DFT results

Compound & Space group & Case & Functional & Remark & Result & lab value \\
\hline
orthorhombic Gd$_3$Ag$_2$ZnGa$_8$ & Immm & - & PBE+U & - & maximum local spin moment 6.970 μ_B & - \\
MnP-type FeP & Pnma & - & PBEsol & - & maximum local spin moment 0.582 μ_B & ordered moment = 0.46 μB (MnP-type orthorhombic, helimagnetic, for Fe, neutron diffraction) \\
orthorhombic GdY$_2$Ge$_4$ & Cmcm & - & PBE+U & - & maximum local spin moment 6.930 μ_B & - \\
Co2Si5P7 & P21 & - & PBE & - & maximum local spin moment 0.000 μ_B & - \\
Cs2MoLiF6 & Fm-3m & - & PBE & - & maximum local spin moment 1.715 μ_B & - \\
Zn2V2Nb2O9 & P-3c1 & - & r2SCAN & - & maximum local spin moment 2.440 μ_B & - \\
rock-salt MnS & Fm-3m & on the lattice of CdS & r2SCAN & - & maximum local spin moment 4.567 μ_B & unstrained MnS (α, Fm-3m): ordered moment = 5 μB (for Mn, low temperature, neutron diffraction) \\
CoNiZn8O10 & Cm & - & r2SCAN & - & maximum local spin moment 2.630 μ_B & - \\
rhombohedral Na$_2$CoTi$_3$O$_8$ & R3 & - & PBE+U & - & maximum local spin moment 2.660 μ_B & - \\
monoclinic VCl$_2$ & C2/m & (001)-plane biaxial strain: +0.75% & PBE+D3(BJ) & - & maximum local spin moment 2.385 μ_B; total energy per atom referenced to zero strain 0.213 meV/atom; average of the two in-plane principal stresses (tension taken as positive) 0.578 GPa & - \\
trigonal TaWFe$_4$ & P$\bar{3}$m1 & - & PBE & - & maximum local spin moment 1.650 μ_B & - \\
Co2NiZn7O10 & P3m1 & - & r2SCAN & - & maximum local spin moment 2.630 μ_B & - \\
orthorhombic LiCoHfO$_4$ & Imma & - & r2SCAN & - & maximum local spin moment 0.000 μ_B & - \\
cubic La$_2$TiNiO$_6$ & Fm$\bar{3}$m & - & PBEsol & - & maximum local spin moment 1.504 μ_B & La2TiNiO6 (P21/c): ordered moment = 2.05 μB (for Ni, 1.5 K, neutron powder diffraction) \\
calcite-type VBO$_3$ & - & in the ferromagnetic phase & r2SCAN & - & maximum local spin moment 1.912 μ_B & - \\
EuCdSTe & R3m & - & revPBE+U & - & maximum local spin moment 6.727 μ_B & - \\
tetragonal Mn$_5$Ni$_4$Zn$_3$O$_{16}$ & P$\bar{4}$m2 & - & r2SCAN & - & maximum local spin moment 4.320 μ_B & - \\
orthorhombic Eu$_2$FeC$_4$ & Ibam & - & PBE+U & - & maximum local spin moment 6.670 μ_B & - \\
CoNiO2 & P2/m & +2.4% biaxial strain in the (001) plane & PBEsol & doubtful: differences from other cells or methods may come from unequal k-meshes, smearings or other settings & maximum local spin moment 2.298 μ_B & - \\
LaV2BiO6 & R32 & - & HSE06 & - & maximum local spin moment 1.821 μ_B & - \\
tetragonal WCrO$_4$ & P$\bar{4}$2$_1$m & (110)-plane biaxial strain: +3% & r2SCAN & - & maximum local spin moment 2.409 μ_B & - \\
spinel Mn$_2$TiO$_4$ & Fd$\bar{3}$m & - & PBEsol & not the ground state & maximum local spin moment 4.345 μ_B & Mn2TiO4 (α, P4122): ordered moment = 4.9 μB (for Mn, Mn I site, neutron diffraction) \\
monoclinic Pb$_2$NiV$_2$O$_8$ & P2$_1$/m & - & r2SCAN & - & maximum local spin moment 1.630 μ_B & - \\
cubic Mg$_2$Co$_2$OF$_6$ & Fd$\bar{3}$m & - & PBE+U & - & maximum local spin moment 2.770 μ_B & - \\
cubic LuVO$_3$ & Pm$\bar{3}$m & - & HSE06 & doubtful & maximum local spin moment 1.366 μ_B & LuVO3 (Pnma): ordered moment = 1.2 μB (single crystal, for V, single-crystal neutron diffraction and spherical neutron polarimetry) \\
CdMnO2 & R-3m & +2.4% biaxial strain in the (0001) plane & AM05 & - & maximum local spin moment 4.147 μ_B & - \\
rhombohedral AgFeCo$_4$O$_8$ & R3m & - & PBE+U & - & maximum local spin moment 4.200 μ_B & - \\
orthorhombic KCoO$_2$ & Cmme & ε$_{biax}$ = +2% in the (110) plane, all other strains zero & PBEsol & - & maximum local spin moment 2.547 μ_B; total energy per atom referenced to zero strain 4.940 meV/atom; average of the two in-plane principal stresses (tension taken as positive) 2.962 GPa & - \\
Lu4Co7Ge6 & Im-3m & - & PBE & - & maximum local spin moment 0.000 μ_B & - \\
CuCrSiO4 & Pnma & - & PBE+U & - & maximum local spin moment 3.070 μ_B & - \\
orthorhombic MgEuGa & Pnma & - & PBE+U & - & maximum local spin moment 6.770 μ_B & - \\
rhombohedral Cs$_4$Ni$_3$ZnF$_{12}$ & R$\bar{3}$m & - & PBE+U & - & maximum local spin moment 1.840 μ_B & - \\